Formula & Symmetry & measured & Theory & Remark & ω_max(Γ) [cm-1] \\
\hline
rhombohedral AgGe2LiTe3 & R3m & - & r2SCAN+rVV10 & without LO-TO splitting & 300 \\
cubic RuSeTe & P2_13 & - & r2SCAN meta-GGA & without LO-TO splitting & 253 \\
tetragonal Cl5CsPb2 & I4/mcm & - & r2SCAN+rVV10 & without LO-TO splitting & 220 \\
cubic ruthenium ditelluride & - & highest zone-centre phonon 247 cm⁻¹ (single crystal, 80 K, far-infrared reflectance peak) & r2SCAN meta-GGA & without LO-TO splitting & 229 \\
monoclinic Na3YCl6 & P21/c & - & r2SCAN meta-GGA & without LO-TO splitting & 275 \\
orthorhombic C4O11Ta2 & Cmmm & - & r2SCAN+D4 & without LO-TO splitting & 1751 \\
CuC4N3 & Ima2 & - & r2SCAN+D4 & without LO-TO splitting & 2295 \\
paratellurite (tellurium dioxide) & - & highest zone-centre phonon 786 cm⁻¹ (single crystal, 85 K, Raman scattering) & r2SCAN+rVV10 & without LO-TO splitting & 775 \\
tetragonal F3KLi2 & I4/mmm & - & r2SCAN+rVV10 & without LO-TO splitting & 522 \\
hexagonal CFKMgO3 & P-6 & - & r2SCAN meta-GGA & without LO-TO splitting & 1467 \\
Pb3ZrO6 & R3 & - & r2SCAN meta-GGA & without LO-TO splitting & 710 \\
monoclinic BrCl3Pb & P2_1/m & - & r2SCAN+rVV10 & without LO-TO splitting & 316 \\
monoclinic iridium(III) iodide & C2/m & - & r2SCAN+rVV10 & without LO-TO splitting & 183 \\
fergusonite yttrium niobate & - & highest zone-centre phonon 832 cm⁻¹ (M fergusonite (monoclinic), Raman-active modes only, Raman spectroscopy) & r2SCAN meta-GGA & without LO-TO splitting & 811 \\
rhombohedral H4Na2O5Zr3 & R3m & - & r2SCAN+rVV10 & without LO-TO splitting & 1458 \\
tetragonal lithium sulphate & I4/m & Li2SO4 (P21/c): highest zone-centre phonon 1194 cm⁻¹ (Raman) & r2SCAN+rVV10 & without LO-TO splitting & 1197 \\